Calculated properties

r²SCAN run on TiSiC2 (R3m), +1.5% biaxial strain in the (0001) plane finished: computed E_g = 1.59 eV
SevenNet-0 (machine-learned potential) run on CaF2-type nickel disilicide, at 9 GPa finished: V/N = 12.7 Å3/atom [experiment: NiSi2 (Fm-3m) at ambient pressure: volume = 13.17 Å³/atom (diffraction)]
PBEsol run on beta-cobalt metal (remark: doubtful) finished: mass density = 9.427 g cm⁻³ [experiment: density = 8.8 g/cm³ (fcc, 298 K)]
PBEsol run on GaVC2 (Cm), under biaxial strain of +1.5% in the (001) plane finished: m_e* = 1.41 m_e
PET-OMat-S (machine-learned potential) run on CuMnCl4 (Cmmm) (remark: doubtful: it relaxed to a cell whose proportions differ from the given one's by over 8%) finished: heat of formation = -0.99 eV/atom
PBEsol run on CaMn2O4 (I4_1/a) (remark: not the ground state) finished: V/N = 11.5 Å3/atom [experiment: CaMn2O4 (Pbcm): volume = 10.64 Å³/atom (2 K, diffraction)]
PBEsol run on TaTi2VO8 (Pmmm) finished: magnetization M = 0.15 μ_B/atom
PBE run on Ga3AlP2As2 (Pm) finished: minimum first-shell coordination distance d_min of P = 2.381 angstrom, d_max from P to its first coordination shell = 2.408 angstrom
PBE run on TmNi3Ga2 (P6/mmm) finished: heat of formation = -0.55 eV/atom
PW91 run on LuNi2B2C (lutetium nickel borocarbide) (I4/mmm) (remark: doubtful: it includes the strain energy of another functional's geometry) finished: heat of formation = -0.53 eV/atom
LDA run on SnNbS2Se2 (P3m1), at 2 GPa finished: DOS within ~0.2 eV of E_F = 0.497 states/eV per atom
LDA run on breithauptite (NiSb) (P63/mmc), started as P63/mmc finished: V/N = 16.3 Å3/atom [experiment: volume = 17.22 Å³/atom (diffraction)]
SevenNet-l3i5 (machine-learned potential) run on Sc2TaNbO8 (C2) finished: lowest zone-centre optic mode frequency (negative when imaginary) = 98.16 cm⁻¹
PW91 run on A15 trivanadium silicide (Pm-3n), under biaxial strain of +1% in the (001) plane finished: computed E_g = 0.00 eV [experiment: unstrained V3Si (Pm-3n): band gap = 0 eV (a metal, no gap)]
PBEsol run on ordered In0.5Al1.5O3 (R-3) (remark: without LO-TO splitting) finished: maximum zone-center phonon frequency (no LO-TO splitting) = 707 cm⁻¹
PBE run on PbGe2SiSe5 (Cm) finished: V/N = 26.3 Å3/atom